Calculated properties

| Compound | Symmetry | Case | Method | Remark | Mean atomic volume [Å^3/atom] | lab value |
|---|---|---|---|---|---|---|
| NiWO$_{4}$ (nickel tungstate) | No. 2 | - | HSE06 | not the ground state | 11 | NiWO4 (P2/c): volume = 10.65 Å³/atom (diffraction) |
| TiW$_{2}$SiC$_{4}$ | No. 156 | -1% biaxial strain in the (0001) plane | r²SCAN | - | 12 | - |
| BSeF | No. 156 | - | r2SCAN+D3(BJ) | - | 16 | - |
| ZnFe$_{2}$Ti$_{3}$ | No. 123 | at 5 GPa | LDA | - | 13 | - |
| PtTi$_{2}$N | No. 166 | - | r2SCAN+SOC | - | 13 | - |
| Al$_{2}$GaSb$_{3}$ | No. 44 | - | r²SCAN | - | 29 | - |
| AlCu$_{3}$S$_{4}$ | No. 121 | - | HSE06 | - | 18 | - |
| ZrPtSe$_{3}$Te | No. 156 | - | rev-vdW-DF2 | - | 25 | - |
| ordered Mg$_{0.5}$Cd$_{0.25}$Zn$_{0.25}$Te | No. 8 | - | r²SCAN | - | 33 | - |
| MgBa$_{3}$O | No. 221 | -2% biaxial strain in the (001) plane | optB88-vdW | - | 34 | - |
| RbBrF$_{6}$ (rubidium hexafluorobromate) | No. 166 | - | HSE06 | - | 18 | - |
| ordered NaGaSe$_{0.5}$Te$_{1.5}$ | No. 5 | - | PET-OMat-S (machine-learned potential) | - | 33 | - |
| AlInScZr | No. 139 | - | HSE06 | - | 21 | - |
| Ag (silver) | - | - | MS-B86bl | - | 17 | volume = 16.87 Å³/atom (diffraction) |
| ordered K$_{0.25}$Rb$_{0.75}$SrBi | No. 107 | - | r2SCAN+SOC | - | 48 | - |
| FePt2Ni | Cmmm | - | PBEsol | - | 13 | - |